DFT results

Formula; Space group; System; Method; Remark; Result; observed
rhombohedral KNbO3; R3m; +3% uniaxial strain along [11-20]; LDA; -; mean atomic volume 12.6 Å³/atom; unstrained KNbO3 (P4mm): volume 12.98 Å³/atom (diffraction)
triclinic Te₂O₂I₇F; P1, No. 1; -; LDA; doubtful; electron effective mass m* 0.67 m_e; -
rhombohedral SnBi₂Te₄; R3̄m, No. 166; -; rVV10; without LO-TO splitting; highest phonon wavenumber at q = 0 (without LO–TO splitting) 131 cm⁻¹; highest zone-centre phonon 131 cm⁻¹ (single crystal, Raman at 514 nm)
rhombohedral V₂Mo₃; R3̄m, No. 166; -; LDA+SOC; -; density of states within about 0.2 eV of the Fermi energy 0.626 states/eV per atom; -
rhombohedral MgSc₂ZrO₆; R3, No. 146; -; evGW0@r2SCAN; -; calculated E_gap 7.01 eV; -
tetragonal Pd₄CuAl₃; P4/mmm, No. 123; -; PBEsol; -; "softest optical mode frequency at q = 0 (negative if unstable) 77.94 cm⁻¹; basal-plane resistivity due to electron-phonon scattering at 300 K 7.820 μΩ cm; phonon contribution to the c-axis resistivity at 300 K 9.216 μΩ cm; λ 0.343; mean free path of electrons at 300 K 14.60 nm"; -
gallium nitride (GaN); -; under biaxial strain of -2% in the (101̄0) plane; DD-r2SCANH; -; calculated E_gap 3.73 eV; unstrained GaN (2H, P63mc): band gap 3.39 eV (300 K)
AgIn2S3I; Cm; -; r2SCAN; -; softest optical mode frequency at q = 0 (negative if unstable) 22.01 cm⁻¹; -
Al7As2Sb5; R3m; -2% uniaxial strain along [11-20]; PET-OMAD-S (machine-learned potential); -; softest optical mode frequency at q = 0 (negative if unstable) 30.50 cm⁻¹; -
Zr3Mo; P4/nmm; -; r2SCAN; -; "crystallographic density D_x 7.298 g/cm³; average nearest-neighbor distance ⟨d_NN⟩ 2.931 Å; lattice parameter a 3.379 Å; length of lattice vector c 14.73 Å; mean first-shell distance ⟨R⟩ for the Zr site 3.197 Å"; -
orthorhombic Rb₂Li₂CaZnSe₄; C222, No. 21; [010]–[001] shear strain: +2.25%; GAM; -; "one-third of the trace of the high-frequency dielectric tensor 4.254; static refractive index n(0) averaged over directions 2.062"; -
trigonal TaZrS₃Te; P3m1, No. 156; -; r2SCAN+D3(BJ); -; calculated E_gap 0.00 eV; -
Al4AsS3; I4/mmm; -; PET-OMAD-S (machine-learned potential); -; "elastic stiffness c44 29.68 GPa; maximum zone-centre phonon frequency ω_max of the modelled cell 290.5 cm⁻¹; Poisson's ratio (Voigt–Reuss–Hill average) 0.301; longitudinal wave speed c_L in a polycrystal 6.159 km s⁻¹; aggregate shear-wave velocity V_S 3.288 km s⁻¹; θ_D from elastic constants 426.1 K"; -
ScTlGeCl6; P312; -; HSE06; -; calculated E_gap 4.18 eV; -
cubic PtSi₂; Fm3̄m, No. 225; -; PBEsol; -; incompressibility 167 GPa; -
rhombohedral SrBa₂Zn₂Ga₂; R3̄m, No. 166; -; optB88-vdW; doubtful: it includes the strain energy of another functional's geometry; E_form -0.36 eV/atom; -